First-principles data

1. Cs2MnCl4 in I4/mmm: r2SCAN+U+rVV10 cell volume per atom 31.3 Å^3/atom
2. cubic Li3Sb: r²SCAN cell volume per atom 17.5 Å^3/atom [expt.: volume 17.75 Å³/atom (diffraction)]
3. Ca9Sb2As4O2 in I4/m: r²SCAN cell volume per atom 25.3 Å^3/atom
4. CaCoN in P42/mmc: r²SCAN cell volume per atom 14.9 Å^3/atom
5. Mn4Ru2TlTe2 in P4/mmm: r²SCAN cell volume per atom 20.4 Å^3/atom
6. Cr4O in C222: r²SCAN cell volume per atom 12.3 Å^3/atom
7. cubic perovskite SrMnO3: r²SCAN cell volume per atom 10.9 Å^3/atom [expt.: SrMnO3 (P63/mmc): volume 11.64 Å³/atom (diffraction)]
8. Fe5Co4Rh in P4/mmm: r²SCAN cell volume per atom 11.8 Å^3/atom
9. ThMn2Si2 in I4/mmm: r²SCAN cell volume per atom 17.6 Å^3/atom [expt.: volume 16.70 Å³/atom (diffraction)]
10. Co2MnAl in Fm-3m: PBE cell volume per atom 11.6 Å^3/atom
11. CrVO3 in R3m: r2SCAN+U cell volume per atom 10.4 Å^3/atom
12. Fe3AlO6 in R32: PBE+U cell volume per atom 10.0 Å^3/atom
13. Mn4AsCl5 in I41/amd: r2SCAN+U cell volume per atom 22.2 Å^3/atom
14. calcite-type FeBO3: r2SCAN+U cell volume per atom 9.0 Å^3/atom [expt.: volume 8.95 Å³/atom (diffraction)]
15. LiF in P63/mmc: r²SCAN cell volume per atom 8.0 Å^3/atom [expt.: LiF (Fm-3m): volume 8.17 Å³/atom (diffraction)]
16. LiMnO2 in I41/amd: r2SCAN+U cell volume per atom 8.9 Å^3/atom [expt.: LiMnO2 (Pmmn): volume 9.23 Å³/atom (diffraction)]
17. RbFe2F6 in P42/mmc: r2SCAN+U cell volume per atom 14.7 Å^3/atom [expt.: RbFe2F6 (Pnma): volume 14.78 Å³/atom (296 K, diffraction)]
18. minrecordite (CaZn(CO3)2): r²SCAN cell volume per atom 10.7 Å^3/atom
19. KMnCl3 in Pm-3m: r2SCAN+U cell volume per atom 25.4 Å^3/atom
20. Mn2RuTlTe in P4/nmm: r²SCAN cell volume per atom 21.2 Å^3/atom
21. FeCoB in P4/mbm: r²SCAN cell volume per atom 8.9 Å^3/atom
22. CsLiCl2 in P4/nmm: r²SCAN cell volume per atom 28.5 Å^3/atom
23. Ta3Co5B2 in P4/mbm: r²SCAN cell volume per atom 11.5 Å^3/atom
24. NaFeO2 in P41212: r2SCAN+U cell volume per atom 13.9 Å^3/atom [expt.: NaFeO2 (Pna21): volume 13.60 Å³/atom (diffraction)]